Task: estimate the r2SCAN meta-GGA result for Y4ZnN3 in P63/mmc.
Answer: cell parameter a 3.476 Å and cell length c 26.29 Å

Task: estimate the r2SCAN meta-GGA result for Ti4AuAg in P4/mmm.
Answer: cell parameter a 2.981 Å and cell length c 11.51 Å

Task: estimate the r2SCAN meta-GGA result for AgO3Te in P2_1/m.
Answer: cell parameter a 5.485 Å, cell length b 7.414 Å, cell length c 6.939 Å and angle β between the conventional lattice vectors a and c 101.4 deg

Task: estimate the r2SCAN meta-GGA result for PPd4Si in I4_1/amd.
Answer: cell parameter a 5.690 Å, cell length c 11.39 Å, D_calc 8.727 g/cc, nearest-neighbor distance averaged over all atoms 2.463 Å and shortest nearest-neighbor distance 2.462 Å

Q: What does r2SCAN meta-GGA give for a 2D form of Sb3ScSe4Te2?
A: The cell parameter a is 4.065 Å, the cell length b is 7.158 Å, the nearest-neighbor distance averaged over all atoms is 2.786 Å, the distance between the outermost atomic planes is 6.875 Å and the average distance d_avg from Sc to the 6 nearest atoms is 2.777 Å.

Task: estimate the r2SCAN meta-GGA result for MgCo6AsP3 in P-6m2.
Answer: cell parameter a 6.597 Å and cell length c 3.367 Å

Q: What does r2SCAN meta-GGA give for Al6CuPt3 in P3m1?
A: The cell parameter a is 4.205 Å, the cell length c is 10.25 Å, the D_calc is 8.580 g/cc, the nearest-neighbor distance averaged over all atoms is 2.498 Å and the shortest nearest-neighbor distance is 2.456 Å.

Q: What does r2SCAN meta-GGA give for hcp In?
A: The cell parameter a is 3.335 Å, the cell length c is 5.488 Å, the D_calc is 7.213 g/cc, the nearest-neighbor distance averaged over all atoms is 3.335 Å and the average distance d_avg from In to the 12 nearest atoms is 3.344 Å.
In experiments on In (face-centred tetragonal, I4/mmm), the density is 7.31 g/cm³ (293 K).

Q: What does r2SCAN meta-GGA give for Y substituting for Pt (next to 6 Te) in mitrofanovite Pt3Te4 in R-3m (1 in 21)?
A: The cell parameter a is 4.009 Å, the cell length c is 38.30 Å, the doped-site bond distance d_avg, averaged over the 6 nearest neighbours is 3.002 Å and the lattice volume change on a per-atom basis is 3.857 %.

Task: estimate the r2SCAN meta-GGA result for MgO6SSr2 in Fm-3m.
Answer: cell parameter a 7.529 Å

Q: What does r2SCAN meta-GGA give for CaZn5Zr4 in P4/mmm?
A: The cell parameter a is 3.383 Å, the cell length c is 16.85 Å, the D_calc is 6.302 g/cc, the nearest-neighbor distance averaged over all atoms is 2.887 Å and the shortest nearest-neighbor distance is 2.822 Å.

Task: estimate the r2SCAN meta-GGA result for Ga2SiTe in I-42d.
Answer: cell parameter a 5.914 Å and cell length c 11.81 Å

Task: estimate the r2SCAN meta-GGA result for Co4Ga5Rh in P4/mmm.
Answer: cell parameter a 2.902 Å and cell length c 14.28 Å

Task: estimate the r2SCAN meta-GGA result for Ca2Ga3InZn4 in C222.
Answer: cell parameter a 5.957 Å, cell length b 5.967 Å and cell length c 11.06 Å

Q: What does r2SCAN meta-GGA give for S replacing O (site 7 of 9) in O9Sc4Y2 in Cm (5.56% S)?
A: The cell parameter a is 13.94 Å, the cell length b is 3.369 Å, the cell length c is 8.371 Å, the doped-site bond distance d_avg, averaged over the 4 nearest neighbours is 2.615 Å and the lattice volume change on a per-atom basis is 5.962 %.

Q: What does r2SCAN meta-GGA give for Zr5Ga3 in P63/mcm?
A: The cell parameter a is 8.098 Å and the cell length c is 5.748 Å.
Measurements on it find a = 8.075, c = 5.738 Å (D8_8).

Task: estimate the r2SCAN meta-GGA result for AgCu4Ni3 in Pmm2.
Answer: cell parameter a 2.576 Å, cell length b 7.123 Å and cell length c 5.138 Å

Q: What does r2SCAN meta-GGA give for Ga substituting for Sn in Ca3Al4Sn2 in P31m (1 in 6)?
A: The cell parameter a is 7.248 Å, the cell length c is 4.634 Å, the doped-site bond distance d_avg, averaged over the 9 nearest neighbours is 3.003 Å and the lattice volume change on a per-atom basis is -1.473 %.

Q: What does r2SCAN meta-GGA give for AgCu6Ir in P4/mmm?
A: The cell parameter a is 3.697 Å and the cell length c is 7.367 Å.

Task: estimate the r2SCAN meta-GGA result for ScHf3Zr2 in P-62m.
Answer: cell parameter a 5.592 Å and cell length c 5.079 Å

Task: estimate the r2SCAN meta-GGA result for As substituting for P in Cu2PS4 in I-42m (1 in 8).
Answer: cell parameter a 5.428 Å, cell length c 9.225 Å, doped-site bond distance d_avg, averaged over the 4 nearest neighbours 2.197 Å and lattice volume change on a per-atom basis 0.031 %

Task: estimate the r2SCAN meta-GGA result for In replacing Zn in CuHfZn in P31m (1 in 9).
Answer: cell parameter a 6.808 Å, cell length c 3.562 Å, doped-site bond distance d_avg, averaged over the 12 nearest neighbours 2.888 Å and lattice volume change on a per-atom basis 1.698 %

Q: What does HSE06 hybrid DFT give for NaS2Sc in R-3m?
A: The cell parameter a is 3.755 Å, the cell length c is 19.77 Å, the D_calc is 2.724 g/cc, the nearest-neighbor distance averaged over all atoms is 2.661 Å and the shortest nearest-neighbor distance is 2.593 Å.
In experiments on it, a = 3.751 Å (powder diffraction).

Task: estimate the r2SCAN meta-GGA result for C2SbSnZr4 in Amm2.
Answer: cell parameter a 14.31 Å, cell length b 3.409 Å, cell length c 5.926 Å, D_calc 7.229 g/cc, nearest-neighbor distance averaged over all atoms 2.508 Å and average distance d_avg from Sb to the 12 nearest atoms 3.215 Å

Task: estimate the r2SCAN meta-GGA result for Cd3Mg2S4Se in Imm2.
Answer: cell parameter a 3.822 Å, cell length b 5.425 Å, cell length c 19.19 Å, D_calc 4.951 g/cc, nearest-neighbor distance averaged over all atoms 2.664 Å and average distance d_avg from Cd to the 6 nearest atoms 2.730 Å

Q: What does DFT (PBEsol) give for SnS in P212121?
A: The cell parameter a is 5.848 Å, the cell length b is 5.922 Å, the cell length c is 11.11 Å, the D_calc is 5.205 g/cc, the nearest-neighbor distance averaged over all atoms is 2.595 Å and the shortest nearest-neighbor distance is 2.594 Å.
Experimentally, SnS (herzenbergite, Pnma) has a density of 5.197 g/cm³ (calculated from X-ray cell).

Q: What does r2SCAN meta-GGA give for BaCu2In in R-3m?
A: The cell parameter a is 4.518 Å, the cell length c is 17.06 Å, the D_calc is 6.263 g/cc, the nearest-neighbor distance averaged over all atoms is 2.765 Å and the shortest nearest-neighbor distance is 2.629 Å.

Q: What does r2SCAN meta-GGA give for Al substituting for Hg (site 1 of 3) in CdHgTe2 in Pm (1 in 6)?
A: The cell parameter a is 8.038 Å, the cell length b is 4.669 Å, the cell length c is 11.30 Å, the doped-site bond distance d_avg, averaged over the 4 nearest neighbours is 2.688 Å and the lattice volume change on a per-atom basis is -0.084 %.

Task: estimate the r2SCAN meta-GGA result for Ni replacing Al in zinc blende AlSb (1 in 27).
Answer: cell parameter a 6.162 Å, doped-site bond distance d_avg, averaged over the 4 nearest neighbours 2.521 Å and lattice volume change on a per-atom basis -0.756 %

Task: estimate the r2SCAN meta-GGA result for CuPd2V in Fmmm.
Answer: cell parameter a 5.435 Å, cell length b 5.442 Å and cell length c 7.452 Å

Q: What does HSE06 hybrid DFT give for Cd3MgSTe3 in P3m1?
A: The cell parameter a is 4.492 Å, the cell length c is 14.70 Å, the D_calc is 5.018 g/cc, the nearest-neighbor distance averaged over all atoms is 2.715 Å and the shortest nearest-neighbor distance is 2.544 Å.

Q: What does DFT (PBEsol) give for a 2D form of Sb3Se4?
A: The cell parameter a is 4.144 Å, the cell length b is 7.239 Å and the distance between the outermost atomic planes is 9.778 Å.